HgAs2O6 (P-31m) | vdW-DF | atomic volume 12.8 A^3/atom; vs experimental value: volume = 11.28 Å³/atom (293 K, diffraction)
HfN (P6_3/mmc) | DFT-LDA | atomic volume 11.1 A^3/atom; vs experimental value: HfN (Fm-3m): volume = 11.53 Å³/atom (diffraction)
LiAsF6 (R-3), ε_biax = +2% in the (10-10) plane | GGA-PBE | atomic volume 13.2 A^3/atom
Cd3SeTe2 (Imm2) | r2SCAN+rVV10 | atomic volume 32.5 A^3/atom